Simulation summary

BaCaSc2O5 (P4/mmm) / PBE / volumetric mass density: 4.46 g/cm^3 / energy relative to competing phases: 53 meV atom⁻¹ / E_coh: 6.24 eV per atom
tetragonal tungsten silicide / r2SCAN / calculated electronic band gap: 0.00 eV [observed: WSi2 (hexagonal, P6222): band gap 0.4 eV (film, from temperature dependence of resistivity, resistivity versus temperature)]
MnFe2Se4 (P222) / r2SCAN / volumetric mass density: 4.40 g/cm^3 / E_coh: 3.77 eV per atom
titanium niobium arsenide TiNbAs (P4/nmm, No. 129) / r2SCAN / net magnetization: 0.00 μB/atom
scandium platinum silicide Sc2PtSi (Fm-3m, No. 225) / r2SCAN / volume: 18.0 Å³ per atom
Gd2N2O2Th (R-3m, No. 166) / r2SCAN / volume: 15.5 Å³ per atom
LiMgAlF6 (P312) / HSE06 / calculated electronic band gap: 10.05 eV
lanthanum ruthenium boride LaRu2B2 (Fddd, No. 70) / r2SCAN / volume: 15.1 Å³ per atom
cerium chromium osmium oxide CeCrOsO6 (P312, No. 149) / r²SCAN+U / volume: 12.3 Å³ per atom
BiI3-type iron(III) chloride / r²SCAN+rVV10 / formation enthalpy: -1.15 eV per atom [observed: formation enthalpy -1.05 eV/atom (291 K)]
manganese oxide Mn5O8 (C2/m, No. 12), element: Mn / PBEsol+U+V / mean Hubbard parameter U from linear-response calculations: 7.53 eV / metal–ligand Hubbard ⟨V⟩ (LR): 1.09 eV / PBEsol+U+V d-orbital weight at the VBM: 19 %
SrCaN2 (C2/m) / r2SCAN / shear modulus G: 34 GPa / Young's modulus E: 84 GPa
Ti2Al5Si (P-4m2) / PBE / volumetric mass density: 3.49 g/cm^3 / energy relative to competing phases: -13 meV atom⁻¹ / E_coh: 4.45 eV per atom / DOS(E_F): 0.29 per eV per atom
chromium vanadium oxide CrVO5 (P4/n, No. 85) / r²SCAN+U / volumetric mass density: 3.44 g/cm^3
hafnium tantalum niobium oxide Hf4TaNb3O18 (P1, No. 1) / HSE06 / calculated min. direct gap: 3.87 eV
Ba2(BO3)(NO3) (Pmm2) / r2SCAN / volume: 13.3 Å³ per atom
Ra2MnO4 (Fmm2) / r2SCAN / formation enthalpy: -2.51 eV per atom
AgIO6Zr (P312, No. 149) / HSE06+D3 / calculated electronic band gap: 2.22 eV
cobalt fluoride Co2F7 (P-1, No. 2) / r²SCAN+U / calculated electronic band gap: 1.06 eV
Li3Lu3O12Te2 (P1, No. 1) / a learned potential, which relaxed it where DFT didn't / V (MLIP-relaxed): 11.00 Å³ per atom / formation energy E_f from a purely MLIP-based relaxation: -2.602 eV per atom / ΔE_hull from MLFF-only structural relaxation: 52 meV atom⁻¹
NpPt15Al4 (P3m1) / r2SCAN / volume: 15.4 Å³ per atom
BrEuHO (R3m, No. 160) / r²SCAN+rVV10 / volume: 19.1 Å³ per atom
lead lutetium osmium oxide Pb2LuOsO6 (P2_1/c, No. 14) / r2SCAN / volume: 13.7 Å³ per atom
molybdenum(III) chloride (MoCl3) (Pmmn, No. 59) / r2SCAN / volume: 26.7 Å³ per atom [observed: MoCl3 (C2/c): volume 22.32 Å³/atom (diffraction)]